First-principles data

Calculations on a (112̄0)-oriented surface of intermetallic RhCu (space group P6̄m2) (5.3 Å thick film) with DFT (PBEsol) (remark: doubtful) yield a magnetic moment per atom of 0.39 Bohr magnetons per atom.

Calculations on a (100)-oriented surface of intermetallic TiMo (space group Cmmm) (6.3 Å thick film) with r2SCAN meta-GGA yield a WF of 3.61 eV.

With DFT-LDA, we obtain for a sheet of InSbSe3 (space group R3m) (2 layers) a hole eff. mass (directional harmonic avg.) of 0.400 m₀.

Calculations on a (112̄0)-oriented surface of C₂PbSi (space group P3m1) (3.4 Å thick film) with PET-OMat-S+D3(BJ) (machine-learned potential) yield an E_surf of 1.20 J m⁻².

With r2SCAN meta-GGA, we obtain for a (100)-oriented surface of ordered Ge₀.₅Si₀.₅O₂ (space group P4̄2₁m) (8.6 Å thick film) (remark: doubtful: it includes the strain energy of another functional's geometry) an E_surf of 1.27 J m⁻².

Calculations on Bi substituting for Se (next to 3 Cd and 1 Zn) in CdZn2Se3 (space group P3m1) (1 in 12) with PET-OMat-S (machine-learned potential) yield an energy of substitution of 2.62 eV.

With r2SCAN meta-GGA, we obtain for Pt(Bi)[0] in intermetallic La₃Pt₃Bi₄ (space group I4̄3d) (40 atoms per supercell) a density of electronic states g(E) within roughly 0.4 eV on either side of the Fermi level of 0.718 states/eV per atom.

Calculations on the (100) surface of SnSb (space group I-4m2) (6.1 Å film) with DFT (PBE) yield a ⟨d_NN⟩ of 3.106 angstrom, a z_max − z_min of the slab's atomic positions of 3.388 angstrom and a separation of the closest pair of atoms of 3.106 angstrom.

Experimentally, KS2Sb (C2/c) has a band gap of 1.67 eV (polycrystal, 300 K, database entry flagged as not calculated). With LAK, we obtain for KS₂Sb (space group C2/c) a calculated band-gap energy of 1.85 eV.

With DFT (PBE), we obtain for a two-dimensional structure of bismuth selenide (Bi₃Se₄) a density of electronic states g(E) within roughly 0.4 eV on either side of the Fermi level of 0.328 states/eV per atom.

With r2SCAN meta-GGA, we obtain for a (112̄0)-oriented surface of C₂HfSi (space group R3m) (6.6 Å thick film) an E_surf of 1.69 J m⁻².

Calculations on I substituting for Te (site 2 of 3) in a sheet of Bi2Sb2Se3Te3 (1 in 6) with DFT (PBEsol) (remark: doubtful) yield a WF of 4.62 eV.

Measurements on In2O3 (Ia-3) find an electron affinity of 4.5 eV. Calculations on a (001)-oriented surface of indium sesquioxide (In₂O₃) (space group C2/c) (10.6 Å thick film) with DFT (PBEsol) yield a CBM depth below vacuum of 4.97 eV.

With DFT (PBEsol), we obtain for potassium bismuthate (KBiO₃) (space group R3̄c) (remark: doubtful: it includes the strain energy of another functional's geometry) a formation enthalpy of -1.17 eV atom⁻¹.

With DFT (PBE), we obtain for a (111) film of ScPt3 (about 9 Å thick, with La for the outermost Sc) a density of electronic states g(E) within roughly 0.2 eV on either side of the Fermi level of 0.896 states/eV per atom.

With r²SCAN+D3(BJ), we obtain for tantalum tungsten molybdenum sulfide (TaWMoS₆) (space group P3m1) a density of electronic states g(E) within roughly 0.4 eV on either side of the Fermi level of 0.229 states/eV per atom.